Simulation summary

Na2Sb2S3Se (No. 44) was studied in PBE, where its volume equals 23.3 Å³ per atom. Within LDA, Zr2CN (P4/nmm) is found to have a computed band gap of 0.00 eV. When Cd0.5Zn0.5S0.5Se0.5 (wurtzite, P63mc) is measured, the band gap is 2.43 eV (film, 300 K, optical transmission). CdZnSSe (No. 160) was studied in PBEsol, where its computed band gap equals 0.47 eV. Within HSE06@PBE, an isolated sheet of gallium selenide (bilayer, 180° twist, Se on top of Se) is found to have a computed band gap of 2.45 eV. Within PBEsol, MnFeCo2Ni2 (No. 99) (1/1 SL) (remark: doubtful) is found to have a formation energy of 0.03 eV per atom. Zn3Cd3S2Se2Te2 (No. 7) (2/2 SL) was studied in PBE, where its hole mass (harmonic mean over directions) equals 0.192 m_e. Within LDA, an isolated sheet of indium(III) telluride is found to have a work function of 5.50 eV. Within LDA, Li2AgAuPd2O4 (No. 25) (1/1 SL) (remark: doubtful: it includes the strain energy of another functional's geometry) is found to have a formation energy of -0.87 eV per atom.